According to rigid-ion Morse (force field), trigonal BaZn2MgSi2O8 [P-3] (remark: without LO-TO splitting) has a highest Γ-point phonon frequency of 890 cm-1.
At the GGA-PBEsol level, tetragonal HfZrN2O [I4mm] (remark: without LO-TO splitting) shows a highest Γ-point phonon frequency of 778 cm-1.
At the CHGNet 0.3.0 (machine-learned potential) level, MnGaO3 [P63/mmc] (on the lattice of NiGaO3) (remark: without LO-TO splitting) shows a highest Γ-point phonon frequency of 595 cm-1.
At the GGA-PBEsol level, Ga5P2As2Sb [R3m] (-0.5% biaxial strain in the (10-10) plane) (remark: without LO-TO splitting) shows a highest Γ-point phonon frequency of 362 cm-1.
According to HSE, cubic TiNbVW [F-43m] ((001) plane strained biaxially by +1.5%) (remark: without LO-TO splitting) has a highest Γ-point phonon frequency of 230 cm-1.
According to GGA-PBEsol, orthorhombic TaVNi6 [Cmmm] (under uniaxial strain of +3% in the [100] direction) (remark: without LO-TO splitting) has a highest Γ-point phonon frequency of 282 cm-1.
According to PET-MAD-S 1.6 (machine-learned potential), WZ gallium arsenide (applied [0001]–[11-20] shear of +6.75%) (remark: without LO-TO splitting) has a highest Γ-point phonon frequency of 263 cm-1. In experiments on GaAs (P63mc), the highest zone-centre phonon is 267 cm⁻¹ (nanostructure, Raman scattering at room temperature).
According to SevenNet-l3i5 (machine-learned potential), orthorhombic calcium orthogermanate [Ama2] (remark: without LO-TO splitting) has a highest Γ-point phonon frequency of 712 cm-1.